DFT results

## trigonal SnGe<sub>6</sub>C (P3m1), +2.25% uniaxial strain along [0001]
DFT-LDA results
density of states within about 0.2 eV of the Fermi level: 0.258 states/eV per atom
energy relative to the unstrained cell: 5.287 meV/atom
uniaxial stress, positive in tension: 3.424 GPa

## A15 V3Ga (Pm-3n), -3% biaxial strain in the (001) plane
PBEsol+DMFT results
largest lasting moment of a d shell in the paramagnet: 0.397 μB
largest instantaneous moment of a d shell: 1.916 μB
mass enhancement of the quasiparticles: 1.348

## rhombohedral Ir<sub>3</sub>Au (R-3m), -1% biaxial strain in the (0001) plane
TASK results
calculated band gap: 0.00 eV

## orthorhombic ScNb<sub>2</sub>Mo (Immm)
LDA (VWN) results
density of states within about 0.2 eV of the Fermi level: 1.314 states/eV per atom
mean Fermi velocity: 3.448 10⁵ m/s

## tetragonal ZnAlBO<sub>4</sub> (I-4), +0.8% biaxial strain in the (001) plane
r2SCAN+D4 results
calculated band gap: 4.75 eV

## monoclinic Sc<sub>2</sub>GaN<sub>3</sub> (C2/c)
DFT (r2SCAN) results
volume: 10.8 Å³/atom

## orthorhombic Sc<sub>2</sub>Ni<sub>4</sub>BCSi<sub>2</sub> (Amm2)
hybrid DFT (HSE06) results
volume: 11.5 Å³/atom

## monoclinic Ag<sub>2</sub>CdGeSeTe<sub>3</sub> (Cm)
DFT (PBEsol) results
formation energy: -0.14 eV/atom

## monoclinic Ta<sub>2</sub>VCN<sub>2</sub> (Cm), on the lattice of Ta2NbCN2
DFT (PBEsol) results
phonon-limited resistivity at 300 K: 38.7 μΩ cm

## LaZnCu4 (F-43m)
DFT (PBEsol) results
density of states within about 0.2 eV of the Fermi level: 0.497 states/eV per atom
shear modulus (Hill average): 29.46 GPa
Young's modulus (Hill average): 80.92 GPa
elastic constant C11: 136.7 GPa
elastic constant C12: 91.19 GPa
elastic constant C44: 35.03 GPa

## Rb4KH5 (R-3m), -3% biaxial strain in the (0001) plane, other dimensions held
DSH results
calculated band gap: 5.76 eV

## monoclinic antimony(III) oxide (Sb<sub>2</sub>O<sub>3</sub>) (P2<sub>1</sub>/c), -1.2% biaxial strain in the (010) plane
DD-RSH-CAM results
calculated smallest direct gap: 4.070 eV
measured: unstrained Sb2O3 (orthorhombic, Pccn): optical gap = 3.3 eV

## tetragonal RbCdF<sub>2</sub>Br (P4mm)
DFT (r2SCAN) results
mean electronic relative permittivity: 2.509
long-wavelength refractive index (mean over directions): 1.584
birefringence (extraordinary less ordinary index): 0.065

## tetragonal Rb<sub>2</sub>LiOCl (P4/mmm)
DFT (PBEsol) results
remark: doubtful
hole mass (harmonic mean over directions): 1.514 m_e

## Zn4CdS3Se2 (I4mm)
DFT (PBEsol) results
volume: 18.9 Å³/atom

## tetragonal MgFePt<sub>2</sub> (P4/mmm)
BEEF-vdW results
density of states within about 0.4 eV of the Fermi level: 0.600 states/eV per atom
spin polarisation near the Fermi level: -54.81 %
largest spin moment on one atom: 3.090 μB

## cubic TaPtCu<sub>4</sub> (F-43m)
EAM (force field) results
longitudinal speed of sound in a polycrystal: 4.464 km/s
transverse speed of sound in a polycrystal: 2.207 km/s
elastic Debye temperature: 315.3 K

## MnTe2 (P-3m1)
BEEF-vdW results
remark: without LO-TO splitting
highest zone-center phonon frequency: 213 cm-1
measured: MnTe2 (Pa-3): highest zone-centre phonon = 183 cm⁻¹ (single crystal, polarised Raman scattering)

## SrZnAsF (P4/nmm)
DFT (PBEsol) results
elastic constant C33: 79.67 GPa
elastic constant C44: 31.95 GPa
longitudinal speed of sound in a polycrystal: 4.349 km/s

## Bi4Te4I3Cl (Cm)
PBEsol+D3(BJ) results
mean electron effective mass: 0.25 m_e

## tetragonal Zr<sub>3</sub>Sc<sub>3</sub>Ru<sub>2</sub>Pd<sub>4</sub> (I4/mmm), +1.6% biaxial strain in the (110) plane
DFT (PBEsol) results
remark: without LO-TO splitting
highest zone-center phonon frequency: 254 cm-1

## monoclinic MgCd<sub>2</sub>ZnSO<sub>3</sub> (Pm), -0.8% uniaxial strain along [010]
HSE12s results
volume: 15.6 Å³/atom

## CuSc2O (R3m)
SevenNet-l3i5 (machine-learned potential) results
remark: doubtful: it relaxed to a cell whose proportions differ from the given one's by over 8%
bulk modulus: 179 GPa

## hexagonal CsLuO<sub>2</sub> (P6<sub>3</sub>/mmc)
DFT (r2SCAN) results
lowest optical phonon at the zone centre (negative if imaginary): 34.65 cm⁻¹
mean electronic relative permittivity: 3.934
long-wavelength refractive index (mean over directions): 1.983
birefringence (extraordinary less ordinary index): -0.048

## orthorhombic Li<sub>2</sub>Pb (Cmcm)
hybrid DFT (HSE06) results
calculated band gap: 0.00 eV

## monoclinic CaMg<sub>5</sub>Se<sub>6</sub> (C2/m), at 2 GPa
DFT (r2SCAN) results
lattice constant a: 6.737 Å
lattice constant b: 11.67 Å
lattice constant c: 6.733 Å
density: 4.227 g/cm³
mean distance to the nearest neighbour: 2.688 Å
shortest distance from Mg to its first shell of neighbours: 2.646 Å

## PdAu2AgIn (P3m1)
r2SCAN+rVV10 results
density of states within about 0.2 eV of the Fermi level: 0.328 states/eV per atom

## tetragonal Ba<sub>2</sub>LaTaO<sub>6</sub> (I4/m)
DD-r2SCANH results
calculated smallest direct gap: 6.166 eV

## Sr2Ag (Pnnm), at 2 GPa
hybrid DFT (HSE06) results
volume: 40.7 Å³/atom

## Zr2PdIrCu2In2 (P-4m2)
DFT (PBEsol) results
remark: without LO-TO splitting
highest zone-center phonon frequency: 206 cm-1

## tetragonal Ag<sub>2</sub>ZnSiS<sub>4</sub> (I-4)
PET-MAD-S 1.6 (machine-learned potential) results
lowest optical phonon at the zone centre (negative if imaginary): 27.96 cm⁻¹

## tetragonal MnFe<sub>2</sub>Ni<sub>3</sub> (P4/mmm)
vdW-DF-C09 results
remark: doubtful: it includes the strain energy of another functional's geometry
formation energy: 0.08 eV/atom